Within PET-OMat-S (machine-learned potential), CaMgGe [P-62m, hexagonal] is found to have a VRH shear modulus G of 38.35 GPa, a VRH Young's modulus of 90.04 GPa, an elastic stiffness constant C11 of 95.61 GPa, an elastic stiffness constant C12 of 19.41 GPa, an elastic stiffness constant C13 of 23.71 GPa and an elastic stiffness constant C33 of 89.33 GPa.

Au2AgZn [P4/mmm, tetragonal] was studied in DFT (LDA) (remark: doubtful: it includes the strain energy of another functional's geometry), where its ΔEf equals -0.14 eV per atom.

Y6CdIn5 [Cmmm] was studied in MACE-MPA-0 (machine-learned potential), where its bulk elastic modulus equals 59 GPa.

Within hybrid DFT (HSE06), Ti3VC2P2 [P-3m1, trigonal] (remark: doubtful: it includes the strain energy of another functional's geometry) is found to have a relative energy vs. P3m1 ordering of 0.776 meV atom⁻¹.

Within DFT (PBEsol), Lu2NO [R-3m, rhombohedral] is found to have a density of states N(E) averaged over approximately EF ± 0.4 eV of 0.218 states/eV per atom.

Within WC, Zn4SeSTe2 [Aem2, orthorhombic] is found to have a calculated direct band gap of 1.163 eV.

Within DFT (PBEsol), RbUF6 [R-3] is found to have a V/N of 18.0 Å3/atom.

C4H12Br4CuN2 [C2/c, monoclinic] (at 9 gigapascals) was studied in HSE06+D3, where its net magnetization equals 0.04 μB/atom.

Within PBEsol+DMFT, Fe3Si2 [R-3m] (-0.75% biaxial strain in the (0001) plane) is found to have a maximum dynamically screened moment of a d shell in the paramagnetic state of 0.904 Bohr magnetons, a max. d-shell μ_inst of 1.891 Bohr magnetons and a quasiparticle mass enhancement factor m*/mb of 2.265.

Within HSE03+SOC, Re2SSeTe2 [R3m, rhombohedral] is found to have a calculated Eg of 0.00 eV.

Within DFT (PBEsol), Sc2C (discandium carbide) [P-3m1, trigonal] is found to have a V/N of 17.6 Å3/atom.

Hg5STe4 [Imm2] (+3% biaxial strain in the (010) plane, other dimensions held) was studied in Stillinger-Weber (force field), where its energy relative to the unstrained structure equals 17.68 meV atom⁻¹ and its half-trace of the in-plane stress tensor (compression negative) equals 2.821 GPa.

Within DFT (r2SCAN), Hf5Ge3 [P63/mcm, hexagonal] (at 4 gigapascals) is found to have an a-axis length of 7.878 Å, a unit-cell edge length c of 5.468 Å, a crystallographic density Dx of 12.55 g/cc, a nearest-neighbor distance averaged over all atoms of 2.706 Å, a shortest Ge–neighbor distance in the first coordination shell of 2.697 Å and a first-shell Ge bond distance (max.) of 3.239 Å. In experiments on Hf5Ge3 (P63/mcm) at ambient pressure, a = 7.938, c = 5.549 Å.

C3BrN [P21/m, monoclinic] was studied in rev-vdW-DF2, where its direction-averaged hole mass mh (harmonic mean) equals 1.418 m_e.

In2PbF4 [I4/mmm, tetragonal] was studied in HLE17, where its direction-averaged hole mass mh (harmonic mean) equals 2.167 m_e and its median optical excitation energy equals 5.000 eV.

SrCaAu2Ga2 [P-3m1, trigonal] (-1% strain applied along the [0001] axis) was studied in DFT (r2SCAN) (remark: doubtful: the k-mesh, or the interpolation on it, may be too coarse), where its density of states N(E) averaged over approximately EF ± 0.2 eV equals 0.526 states/eV per atom.

Within DFT (LDA), CuNbO3 [R-3, rhombohedral] (remark: doubtful: it includes the strain energy of another functional's geometry) is found to have a ΔEf of -2.30 eV per atom.

FeNiF6 [R-3, rhombohedral] (at 8 gigapascals) was studied in mBEEF, where its density of states N(E) averaged over approximately EF ± 0.2 eV equals 0.255 states/eV per atom, its spin polarisation of the electronic states near the Fermi level equals 100 % and its maximum site-projected spin moment equals 4.026 Bohr magnetons.

Within SevenNet-0 (machine-learned potential), TiMnO4 [P21/c, monoclinic] (-1% equibiaxial strain in (001)) is found to have an energy relative to the unstrained structure of 1.773 meV atom⁻¹ and a half-trace of the in-plane stress tensor (compression negative) of -2.847 GPa.

A free-standing 2D crystal of USbAsO6 (biaxial strain ε∥ = +1%) was studied in PET-OMat-S (machine-learned potential), where its energy relative to the unstrained structure equals 1.138 meV atom⁻¹ and its mean in-plane 2D stress (positive = tensile) equals 0.593 N/m.

Cs2CaZn2S4 [C2/m, monoclinic] (-1% strain applied along the [010] axis) was studied in DFT (r2SCAN), where its energy relative to the unstrained structure equals 0.520 meV atom⁻¹ and its uniaxial stress σ (positive in tension) equals -0.629 GPa.

Zr3CrAl2C2 [P3m1, trigonal] was studied in SevenNet-0 (machine-learned potential), where its VRH shear modulus G equals 51.55 GPa, its VRH Young's modulus equals 135.9 GPa, its elastic stiffness constant C11 equals 173.4 GPa, its elastic stiffness constant C12 equals 79.51 GPa, its elastic stiffness constant C13 equals 105.5 GPa and its elastic stiffness constant C33 equals 210.7 GPa.

Within DFT (r2SCAN), Y2TiNiSi2 [P-4m2] is found to have a net magnetization of 0.30 μB/atom.

Within r2SCAN+D3(BJ)-ATM, A15 V3Ge ([110]–[001] shear strain: +5.4%) is found to have a density of states N(E) averaged over approximately EF ± 0.2 eV of 1.283 states/eV per atom, an energy relative to the unstrained structure of 5.990 meV atom⁻¹ and a shear stress σs of 3.224 GPa.